DFT results

Experimentally, unstrained CaO (Fm-3m) has a band gap of 6.9 eV (direct, from optical data). When calcium oxide (CaO) (-1.6% uniaxial deformation along [111]) is calculated with DFT (PBE), the calculated energy band gap is 3.65 eV.
As measured, Cu (Fm-3m) at ambient pressure has a longitudinal speed of sound of 4560 m/s, a transverse speed of sound of 2.26 km/s (polycrystal, 293 K) and a Debye temperature of 347 K (compiled low-temperature limit). As measured, Cu (fcc, Fm-3m) at ambient pressure has a C44 of 75.4 GPa and a Poisson's ratio of 0.34 (293 K). We ran DFT (PBEsol) on copper (Cu) (pressurized to 6 GPa) and found that its second-order elastic constant C44 is 105.2 GPa, its ν_VRH is 0.347, its isotropic aggregate V_P is 5.429 km/s, its polycrystalline shear wave velocity is 2.628 km/s and its Debye temperature from elastic wave velocities is 395.7 K.